Calculated properties

According to PBE+D2, Bi2Te3-type In2Te3 in R-3m, #166 (ε_biax = +1.2% in the (0001) plane) has a density of states N(E) averaged over approximately E_F ± 0.2 eV of 0.278 states/eV per atom.
At the DFT-PBE level, Zn3Mn in Pm-3m, #221 shows a magnetic moment of 0.49 Bohr magnetons per atom.
At the WC level, In2Sb2Se3Te3 in Cm, #8 (remark: doubtful: the gap is so narrow that the bands may be crossed or inverted) shows a theoretical energy band gap of 0.14 eV.
According to DFT (LDA), ZrNbNi2Si4 in Pmmm (remark: doubtful: it includes the strain energy of another functional's geometry) has a formation energy from the elements of -0.31 eV per atom.
At the DFT-r2SCAN level, HfSe in P-6m2, #187 (in the HfS lattice) shows a mean nearest-neighbor separation of 2.600 Å and a ⟨d⟩ from the Se site to its 6 NNs of 2.600 Å.
According to PBE+U, NiPtCsF5 in Imma, #74 has a formation energy from the elements of -2.18 eV per atom.
At the PET-MAD-S 1.6 (machine-learned potential) level, ordered Sc0.25In0.75N in Pm-3m, #221 ([111] axis strained uniaxially by -1.2%) (remark: without LO-TO splitting) shows a top zone-centre optical mode of 510 cm-1.
At the DFT-PBEsol level, wurtzite BeO in P6_3mc, #186 ([0001] axis strained uniaxially by +3%) shows a lowest zone-centre optic mode frequency (negative when imaginary) of 315.4 cm-1 and an average high-frequency dielectric constant of 3.136. Experimentally, unstrained BeO (P63mc) has an electronic permittivity of 2.9 (square of refractive index).
According to DFT-PBE, B2CTe in P3m1, #156 has a density of states N(E) averaged over approximately E_F ± 0.2 eV of 0.233 states/eV per atom and a mean magnitude of the group velocity on the Fermi surface of 6.221 10⁵ m/s.
At the DFT-HSE06 level, ordered Sn1.5Ge1.5As4 in R3, #146 (remark: doubtful: the step to a band edge, which was taken from another method's bands, may not hold here) shows a theoretical direct band gap of 0.371 eV.
According to DFT-PBEsol, W in Im-3m has a c44 of 152.3 GPa, a Poisson's ratio from the Hill-averaged bulk and shear moduli of 0.289, a speed of sound (longitudinal, polycrystalline) of 5.246 km/s, an aggregate shear-wave velocity V_S of 2.855 km/s and a Debye temperature from elastic constants of 378.7 K. In experiments on it, the C44 is 160.7 GPa (single crystal, 298 K), the Poisson's ratio is 0.28 (bulk), the longitudinal speed of sound is 5220 m/s (298 K, annealed), the transverse speed of sound is 2.9 km/s and the Debye temperature is 310 K (bcc, 298 K).
According to rev-vdW-DF2, Pb4SSe3 in P4/mmm has a formation energy from the elements of -0.59 eV per atom.
At the DFT-PBE level, Pb3SnSe4 in Cmmm, #65 (ε_biax = +1.5% in the (001) plane) shows a unit-cell edge length a of 8.862 Å, a b-axis lattice constant of 12.52 Å, a length of lattice vector c of 4.312 Å, a mass per unit volume of 7.334 g/cc, a mean nearest-neighbor separation of 3.083 Å and a shortest bond length from Se to its first coordination sphere of 3.059 Å.
At the DFT-PBE level, NiCoFe14 in Cmmm, #65 (ε_biax = -0.5% in the (001) plane) shows a magnetic moment of 2.29 Bohr magnetons per atom.
According to HSE06@PBE, ferroelectric NbLiO3 ([1-100] axis strained uniaxially by +0.5%) has a theoretical direct band gap of 5.468 eV. Experiment gives unstrained NbLiO3 (R3c) a smallest direct gap of 4.12 eV (optical absorption).
At the DFT-PBEsol level, ordered Si1.5Ge0.5C in P3m1, #156 (at 10 GPa) shows a theoretical energy band gap of 0.00 eV.